Calculated properties

AlH3 (R-3c), +1% biaxial strain in the (10-10) plane by MACE-MPA-0 (machine-learned potential) -> volume 9.1 Å³/atom; vs experimental value: unstrained AlH3 (Pnnm): volume 9.52 Å³/atom (293 K, diffraction)